DFT results

We ran DFT (r2SCAN) on a neutral Al vacancy (site 1 of 4) in Ta3Al5 in Pmmm (32-atom cell) and found that its avg. 1NN radial relaxation around the defect (+ outward, − inward) is -0.024 angstrom and its maximum atomic displacement in the host lattice is 0.075 angstrom.

When a (010) slab of TiSiO4 (titanium orthosilicate) in Cmmm, no. 65 (12.7 Å slab) is calculated with PBEsol+U, the calculated direct gap Eg,dir is 1.586 eV.

When W replacing In in corundum-type indium(III) oxide (on 1 of 12 sublattice sites) is calculated with DFT (r2SCAN), the a is 5.568 angstrom, the lattice parameter c is 14.66 angstrom, the mean dopant-site bond length (CN = 6) is 1.989 angstrom and the volume change per atom is 2.274 %.

When intermetallic AgCuSn in I4/mmm, no. 139 is calculated with DFT (r2SCAN), the B0 is 77 GPa.

We ran TPSS on zinc blende Si0.5Ge0.5 in F-43m, no. 216 and found that its V/N is 22 Å3/atom.

We ran DFT (PBEsol) on GaAs (gallium(III) arsenide) and found that its B0 is 69 GPa. In the lab, it shows a bulk modulus of 75 GPa (cubic).

When the (110) surface of LiPd2Sb in Fm-3m (11.3 Å film) is calculated with WC, the density of states within about 0.2 eV of the Fermi energy is 0.416 states/eV per atom.

We ran DFT (PBE) on a (11-20) slab of anti-CdI2-type tantalum hemicarbide (7.7 Å slab) (remark: doubtful: it includes the strain energy of another functional's geometry) and found that its specific surface energy is 3.6 J m-2.

We ran rev-vdW-DF2 on AlIn3NSb3 in R3m, no. 160 and found that its ΔEf is 0.0 eV/atom.

We ran DFT (PBEsol) on a neutral S vacancy in MnS (manganese(II) sulfide) in R-3m, no. 166 (calculated in a cell of 28 atoms) and found that its calculated largest Eg near the Fermi energy is 0.355 eV and its calculated energy of the lowest unoccupied state relative to the highest occupied state is 0.355 eV.

When 1T-chromium ditelluride is calculated with DFT-LDA, the total magnetic moment per atom is 0.8 Bohr magnetons per atom. Experimentally, CrTe2 (P-3m1) has a saturation moment per atom of 0.5667 μB.

When the (111) surface of Tl2SnCl6 in Fm-3m (5.9 Å film) is calculated with HSE06@PBE, the valence band maximum below the vacuum level is 8.2 eV.

When P replacing N in CNZr3 in R3c, no. 161 (on 1 of 6 sublattice sites) is calculated with DFT (PBEsol), the substitution energy E_sub is 1.9 eV.

When MnP-type palladium monosilicide in Pnma, no. 62 is calculated with DFT (PBE), the a is 5.617 angstrom, the lattice parameter b is 3.460 angstrom and the lattice parameter c is 6.194 angstrom. When it is measured, a = 5.65, b = 3.4, c = 6.15 Å (powder, X-ray diffraction, on the paper's own axes).

When the (11-20) surface of TaNbC in P3m1 (4.7 Å film) is calculated with DFT-LDA, the density of states within about 0.2 eV of the Fermi energy is 0.798 states/eV per atom.

We ran DFT (r2SCAN) on the (010) surface of ZrTiC2 in Pmmn (4.5 Å film) and found that its work function is 3.2 eV.

When intermetallic VCrPt4 in C2/m, no. 12 is calculated with DFT (PBE) (remark: not the ground state), the shortest interatomic distance d_min is 2.692 angstrom.

We ran PBE+D3(BJ) on a neutral Ti vacancy in ZrTiS4 in P-3m1 (24-atom cell) and found that its avg. 1NN radial relaxation around the defect (+ outward, − inward) is -0.018 angstrom and its maximum atomic displacement in the host lattice is 0.100 angstrom.

When a sheet of rhombohedral CrCl3 in R-3 (2 layers) is calculated with hybrid DFT (HSE06), the largest on-site spin moment is 2.760 μ_B.

We ran HSE06@PBE on MgCd3Zn2S6 in P1 and found that its calculated largest Eg near the Fermi energy is 2.500 eV and its calculated energy of the lowest unoccupied state relative to the highest occupied state is 2.500 eV.

When bct tin in I4/mmm, no. 139 is calculated with LDA (VWN), the calculated energy band gap is 0.0 eV. In the lab, Sn (α (gray tin)) shows a band gap of 0.0 eV.

We ran PW91 on a (110) slab of scandium tantalum gallium arsenide Sc2Ta2GaAs in F222, no. 22 (11.4 Å slab) (remark: doubtful: it includes the strain energy of another functional's geometry) and found that its specific surface energy is 1.7 J m-2.

We ran PBE+SOC on a (110) slab of Ge2Si4W3 in C2/m, no. 12 (7.6 Å slab) and found that its work function is 4.3 eV.

When AsNb2P2Ta in Cm, no. 8 is calculated with MACE-MPA-0 (machine-learned potential), the B0 is 207 GPa.

We ran DFT (PBE) on a (11-20) slab of intermetallic MoOs in P-6m2, no. 187 (5.5 Å slab) and found that its work function is 4.0 eV.

When Sn4SiGeN8 in Pm is calculated with PBEsol+D3, the calculated largest Eg near the Fermi energy is 0.629 eV and the calculated energy of the lowest unoccupied state relative to the highest occupied state is 0.629 eV.

We ran DFT (PBEsol) on B2K2O6Zr in R-3m, no. 166 and found that its electron effective mass m* is 1.05 m₀.

When a neutral N vacancy in ScN (scandium mononitride) in I4/mmm, no. 139 (in-plane strain: -3% biaxial, plane: (001), cell size: 32 atoms, μ_N at the N-rich limit) is calculated with PET-OMAD-S (machine-learned potential), the formation enthalpy is 3.9 eV.

We ran HSE06@PBE on ordered Na0.5Li0.5NO3 in R-3, no. 148 and found that its calculated energy band gap is 5.1 eV.

When a neutral interstitial H atom in iridium tin oxide Ir3SnO8 in P2/m, no. 10 (calculated in a cell of 24 atoms) is calculated with DFT (PBEsol), the maximum atomic displacement in the host lattice is 0.273 angstrom.

When half-Heusler CoSbTa is calculated with DFT (PBE), the a is 5.967 angstrom.

We ran DFT (PBEsol) on Ta2NbCN2 in Amm2 and found that its V/N is 11 Å3/atom.